## IrZn8, thin film exposing the (100) face, about 8 Å thick ({110} on the underlying cubic axes), with Cd for the outermost Zn
optPBE-vdW results
theoretical VBM–CBM gap: 0.00 eV

## (100) alpha-vanadium pentoxide surface (Pmmn, orthorhombic), 3.5 Å film
LDA results
theoretical VBM–CBM gap: 2.42 eV
experiment: bulk V2O5 (Pmmn): band gap 2.23 eV

## MgFeNi2C (P4/mmm, tetragonal)
WC results
theoretical VBM–CBM gap: 0.00 eV

## (0001) LaY4 surface (R-3m, rhombohedral), 14.4 Å film
HSE06 results
theoretical VBM–CBM gap: 0.00 eV

## Sc2CF2 (P-3m1, trigonal), ultrathin sheet, 2 layers
HSE12s results
theoretical VBM–CBM gap: 1.92 eV

## BaZnO2 (Cmcm)
HSE06 results
theoretical VBM–CBM gap: 3.88 eV

## Ba6Mg2In (Fmmm), (100) surface, 12.1 Å film
HSE06 results
theoretical VBM–CBM gap: 0.00 eV

## (0001) MgNiO3 surface (R-3, rhombohedral), 4.5 Å film
r2SCAN results
theoretical VBM–CBM gap: 1.84 eV

## ZnHfO3 (Pnma, orthorhombic)
DSH results
theoretical VBM–CBM gap: 5.56 eV

## 1T'-TaTe2 (C2/m)
r2SCAN results
theoretical VBM–CBM gap: 0.00 eV
experiment: band gap 0 eV (metallic, no gap)

## MgZnSiO4 (Cm, monoclinic)
WC results
theoretical VBM–CBM gap: 2.58 eV

## (110) VFeGa surface (I4mm, tetragonal), 6.0 Å film
HSE06 results
theoretical VBM–CBM gap: 0.00 eV

## (110) TiTa2Ru4Al surface (P4/mmm, tetragonal), 10.9 Å film
HSE06 results
theoretical VBM–CBM gap: 0.00 eV

## AuSnBi2 (Pmmn), (100) surface, 3.9 Å film
HSE06 results
theoretical VBM–CBM gap: 0.00 eV

## ZnSnWO6 (P-31c, trigonal)
HSE06 results
theoretical VBM–CBM gap: 3.80 eV

## H3OBr (R3m, rhombohedral)
HSE06+D3 results
theoretical VBM–CBM gap: 5.73 eV

## (100) AuAg5Zn6 surface (C2/m, monoclinic), 20.3 Å film
SG4 results
theoretical VBM–CBM gap: 0.00 eV

## FrLuSe2, thin film exposing the (11-20) face, about 8 Å thick (on the ordered crystal's own axes)
HSEsol results
theoretical VBM–CBM gap: 2.76 eV

## (11-20) KTlI2 surface (R-3m, rhombohedral), 12.3 Å film
mTASK results
theoretical VBM–CBM gap: 5.04 eV

## (001) Ba3CaMg surface (Cmcm, orthorhombic), 12.5 Å film
HSEsol results
theoretical VBM–CBM gap: 0.00 eV

## Sc2S3 (Fddd), (001) surface, 10.9 Å film
HSE06 results
theoretical VBM–CBM gap: 2.49 eV
experiment: bulk Sc2S3 (Fddd): band gap 2.8 eV

## (001) ZrNbNiSi2 surface (C2/m, monoclinic), 8.2 Å film
HSE06 results
theoretical VBM–CBM gap: 0.00 eV

## Zr4PdAu (P4/mmm)
vdW-DF3-opt2 results
theoretical VBM–CBM gap: 0.00 eV

## (10-10) PdNiSn surface (P-62m, hexagonal), 6.1 Å film
PBEsol results
theoretical VBM–CBM gap: 0.00 eV